{"compound": "tetragonal molybdenum monoboride", "method": "r²SCAN", "K_0 [GPa]": 326, "expt.": "bulk modulus 311 GPa (powder, angle-dispersive X-ray diffraction in a diamond anvil cell)"}
{"compound": "LiCuMg₃Se₄", "space_group": "#111", "system": "no spin", "method": "r²SCAN", "heat of formation [eV per atom]": -1.17}
{"compound": "LiCuMn₃Te₄", "space_group": "#33", "method": "r²SCAN", "cell volume per atom [Å^3/atom]": 23.5}
{"compound": "FeInHf₂O₆", "space_group": "#73", "method": "r2SCAN+U", "remark": "the magnetic order is undecided", "maximum atomic magnetic moment μ_max [μ_B]": 3.43, "saturation magnetization [T]": 0.00, "abs(P(E_F)) [%]": 0.00, "energy of the lowest non-ferromagnetic order relative to the ferromagnetic state [meV per magnetic atom]": -2}
{"compound": "CuMnOSe", "space_group": "#129", "method": "r2SCAN+rVV10", "heat of formation [eV per atom]": -1.05}
{"compound": "Ta₂SnAs₃", "space_group": "#8", "method": "r2SCAN+rVV10", "heat of formation [eV per atom]": -0.40}
{"compound": "MnIr₃", "space_group": "#221", "method": "r²SCAN", "modulus of rigidity [GPa]": 163, "E [GPa]": 410}
{"compound": "Ni2Pd3Au", "space_group": "Amm2", "system": "double counting: fixed, kelvin: 600", "method": "PBEsol+DMFT at 600 K with a fixed double counting, paramagnetic", "E_g (DMFT, paramagnetic) [eV]": 0.0, "ratio of the DMFT effective mass to the band mass": 2.20, "DMFT electronic specific heat coefficient per formula unit [mJ/(mol K²)]": 69.8, "maximum single-axis long-lived local moment of the paramagnetic phase from DMFT [μ_B]": 0.70, "largest instantaneous local magnetic moment along one axis from DMFT [μ_B]": 1.07}
{"compound": "In₂SbTe₅", "space_group": "#12", "method": "r2SCAN+rVV10", "heat of formation [eV per atom]": -0.24}
{"compound": "PdSnF₆", "space_group": "#148", "method": "r²SCAN", "volumetric mass density [g/cc]": 4.99, "ΔE vs. competing phases [meV atom⁻¹]": -58, "energy of cohesion [eV per atom]": 3.77}
{"compound": "RuIrTeO₆", "space_group": "#4", "method": "r2SCAN+rVV10", "cell volume per atom [Å^3/atom]": 11.7}
{"compound": "CdFe2Mo2O10", "space_group": "P21/c", "method": "r2SCAN+U", "stabilisation energy of spiral magnetic order with respect to the lowest-energy collinear order [meV per magnetic atom]": 1.5, "magnitude of the spin-spiral wave vector q [° per nm]": 199, "pitch length of the magnetic spiral [Å]": 18, "departure from collinearity between the closest mutually rotated neighbouring moments in the spiral [deg]": 69}
{"compound": "LiCaAs(202̄1) slab", "space_group": "#189", "method": "r²SCAN", "surface energy [J/m^2]": 0.89}
{"compound": "SrPrCuSe3", "space_group": "Pnma", "method": "r2SCAN+rVV10", "modulus of rigidity [GPa]": 28, "E [GPa]": 71}
{"compound": "MoAgAsS", "space_group": "P63mc", "system": "(10-13) surface", "method": "r2SCAN+rVV10", "remark": "may be polar", "surface energy [J/m^2]": 1.39}
{"compound": "AgAlO₂ (silver aluminate)", "space_group": "#194", "method": "the RPA on formation and cohesion (on r2SCAN's orbitals)", "cohesive energy E_coh from ACFDT-RPA [eV per atom]": 4.94, "formation energy in the random phase approximation [eV per atom]": -2.22}
{"compound": "OsSb2O7", "space_group": "Pc", "method": "r2SCAN+rVV10", "volumetric mass density [g/cc]": 7.55, "energy of cohesion [eV per atom]": 4.74, "total DOS at the Fermi energy [per eV per atom]": 0.119}
{"compound": "Mn₂Pd₃S₆", "space_group": "#164", "method": "r²SCAN", "volumetric mass density [g/cc]": 4.49, "ΔE vs. competing phases [meV atom⁻¹]": 74, "energy of cohesion [eV per atom]": 3.91}
{"compound": "MgInSe₂", "space_group": "#139", "system": "no spin", "method": "r2SCAN+rVV10", "cell volume per atom [Å^3/atom]": 22.6}
{"compound": "Ti₇B₃", "space_group": "#11", "method": "r²SCAN", "heat of formation [eV per atom]": -0.51}
{"compound": "AgMg₂InTe₄", "space_group": "#82", "method": "r2SCAN+rVV10", "K_0 [GPa]": 41}
{"compound": "CoIrZn₂", "space_group": "#139", "method": "r²SCAN", "maximum atomic magnetic moment μ_max [μ_B]": 1.87, "saturation magnetization [T]": 0.00, "abs(P(E_F)) [%]": 0.00, "energy of the lowest non-ferromagnetic order relative to the ferromagnetic state [meV per magnetic atom]": -41}
{"compound": "Sr2Y2O5", "space_group": "P21/m", "method": "r²SCAN", "cell volume per atom [Å^3/atom]": 15.4}
{"compound": "LaW2N3", "space_group": "Cmmm", "method": "r²SCAN", "calculated energy gap [eV]": 0.00}